Calculated properties

1. hexagonal ordered W0.5Mo0.5O2 [P-6m2]: HSE06@PBE calculated band-gap energy 1.23 eV
2. chalcopyrite MgN2Si [I-42d]: GLLB-SC calculated band-gap energy 6.48 eV; vs experimental value: MgN2Si (wurtzite-type superstructure, orthorhombic, Pna21): band gap 5.6 eV (powder, X-ray absorption and emission spectroscopy)
3. monoclinic Al2As2InSb [Cm]: GW (G0W0 from PBE) calculated band-gap energy 1.27 eV
4. C15 V2Zr: LDA+SOC calculated band-gap energy 0.00 eV; vs experimental value: band gap 0 eV (a metal, no gap)
5. K2TaPO6 [Fm-3m]: HSE calculated band-gap energy 4.38 eV
6. tetragonal NbO8Si2Y [I-4m2]: HSEsol calculated band-gap energy 4.20 eV
7. rhombohedral ordered Mg0.5Zn0.5O [R3m], at 8 GPa: rSCAN calculated band-gap energy 2.35 eV; vs experimental value: Mg0.5Zn0.5O (alloy): band gap 4.5 eV (film, metastable solid solution)
8. hexagonal Hg2La [P6/mmm]: r²SCAN calculated band-gap energy 0.00 eV
9. rhombohedral ordered GaP0.875As0.125 [R3], -1% (0001) biaxial strain: GGA-PBEsol calculated band-gap energy 0.17 eV
10. rhombohedral ordered Al0.5Ga1.5O3 [R3], +2% (0001) biaxial strain: HSE06@PBE calculated band-gap energy 4.29 eV; vs experimental value: Al0.5Ga1.5O3 (alloy, monoclinic beta, C2/m): band gap 5.15 eV (film, XPS energy loss onset)
11. SiGe [P3m1]: HSE calculated band-gap energy 1.05 eV; vs experimental value: Si0.5Ge0.5 (alloy, amorphous): optical gap 1.43 eV (film, hydrogenated a-Si,Ge:H, about 50 at.% Ge, magnetron sputtered, Tauc plot)
12. NaO [Immm], -1.2% biaxial strain in the (010) plane: HSE06@PBE calculated band-gap energy 3.83 eV
13. cubic AgI [F-43m]: LDA calculated band-gap energy 1.27 eV; vs experimental value: band gap 2.8 eV (zincblende)
14. trigonal ordered W0.5Mo0.5SeTe [P3m1]: HSE06@PBE calculated band-gap energy 1.00 eV
15. rhombohedral ordered GaP0.6As0.4 [R3m], uniaxially strained by -4.5% along [1-100], zero transverse strain: GGA-PBE calculated band-gap energy 0.57 eV; vs experimental value: unstrained GaP0.6As0.4 (alloy, F-43m): band gap 2.1 eV (300 K)
16. In2GaAlSe6, sheet, +6% biaxial strain in its plane: HSE calculated band-gap energy 1.92 eV